Calculated properties

[HSE06+D3(BJ)] Te2P2Se (space group C2/m): calculated bandgap energy = 0.57 eV
[r²SCAN] Sn2Ge4SiC (space group Fmm2): calculated bandgap energy = 0.00 eV
[HSE06+D3] TeAsCl (space group P6_3mc): calculated bandgap energy = 1.80 eV
[rev-vdW-DF2] HfZrS4 (space group C2/c): calculated bandgap energy = 0.76 eV
[HSE] AlInGa2S4Se2 (space group P1): calculated bandgap energy = 1.66 eV
[HSEsol] W5Mo3 (space group Pm): calculated bandgap energy = 0.00 eV
[evGW0@r²SCAN] cooperite (PtS), +2% [100] uniaxial strain: calculated bandgap energy = 1.38 eV; vs expt.: unstrained PtS (P42/mmc): optical gap = 0.8 eV (300 K, direct)
[GLLB-SC] cesium sodium bromide CsNaBr2 (space group R-3m), P = 3 GPa: calculated bandgap energy = 7.76 eV
[GFN1-xTB (tight binding)] B5N3PAs (space group Imm2), +3% biaxial strain in the (100) plane: calculated bandgap energy = 1.51 eV
[r²SCAN] scandium indium selenide ScInSe2 (space group P6_3/mmc), +1% (0001) biaxial strain: calculated bandgap energy = 0.37 eV
[GGA-PBEsol] ZnTeO4 (space group P2/c), P = 12 GPa (remark: doubtful: two programs disagree under PBEsol): calculated bandgap energy = 0.93 eV
[HSE] Ruddlesden-Popper K3Zn2F7, +1.6% (100) biaxial strain: calculated bandgap energy = 6.52 eV
[rev-vdW-DF2] iron tantalum telluride FeTaTe3 (space group P2_1/m): calculated bandgap energy = 0.00 eV
[HSE] half-Heusler YNiSb: calculated bandgap energy = 0.46 eV
[B3PW91] Cs-Rb-Au compound Cs3RbAu4 (space group Pm-3m): calculated bandgap energy = 2.89 eV
[SCAN0] hawleyite (CdS), shear strain of +4.5% between the [001] and [110] directions: calculated bandgap energy = 2.88 eV; vs expt.: unstrained CdS (zincblende, F-43m): band gap = 2.46 eV (300 K, direct)
[GGA-PBEsol] BaPdRhGe2 (space group I-4m2), on the lattice of BaCoRhGe2: calculated bandgap energy = 0.00 eV
[DD-RSH-CAM] cesium silver arsenide Cs2AgAs (space group Cmcm): calculated bandgap energy = 2.04 eV
[SOGGA] lanthanum selenide La2Se3 (space group R-3c): calculated bandgap energy = 2.20 eV; vs expt.: La2Se3 (I-43d): band gap = 2.3 eV
[HSE] niobium molybdenum carbide Nb7MoC4 (space group P3m1): calculated bandgap energy = 0.00 eV
[DFT-LDA] Y2PtAg (space group Fm-3m): calculated bandgap energy = 0.00 eV
[TM] hafnium silicide Hf2Si (space group I4/mcm): calculated bandgap energy = 0.00 eV
[HSE] GeP2 (space group Pa-3), P = 16 GPa: calculated bandgap energy = 0.00 eV
[HSE] copper zirconium sulfide Cu2ZrS3 (space group C2/m): calculated bandgap energy = 1.52 eV
[GGA-PBEsol] AgInSe2 (space group R-3m), -1.5% biaxial strain in the (11-20) plane: calculated bandgap energy = 0.00 eV; vs expt.: unstrained AgInSe2 (chalcopyrite, I-42d): band gap = 1.24 eV (direct)
[HSE06+D3(BJ)] TiSn2S3Se3 (space group P3m1): calculated bandgap energy = 0.88 eV
[HSE] Pb2SeTe (space group Pmm2), +0.8% uniaxial strain along [010]: calculated bandgap energy = 0.84 eV; vs expt.: unstrained PbSe0.5Te0.5 (alloy, Fm-3m): band gap = 0.3 eV (300 K, optical gap)
[HSE06+D3] As2Se3 (space group P-3m1): calculated bandgap energy = 0.95 eV; vs expt.: As2Se3 (amorphous): optical gap = 1.77 eV
[DD-r²SCANH+SOC] tin lead oxide Sn3Pb5O12 (space group P1), +1% (001) biaxial strain: calculated bandgap energy = 1.94 eV
[vdW-DF-cx] Ti-Ni compound TiNi (space group Pnma): calculated bandgap energy = 0.00 eV; vs expt.: TiNi (austenite, Pm-3m): band gap = 0 eV (metallic, no gap)
[HISS] In3BN4 (space group P-43m): calculated bandgap energy = 1.65 eV
[r²SCAN] Mg-Ta-Pd compound Mg3TaPd4 (space group P4/mmm): calculated bandgap energy = 0.00 eV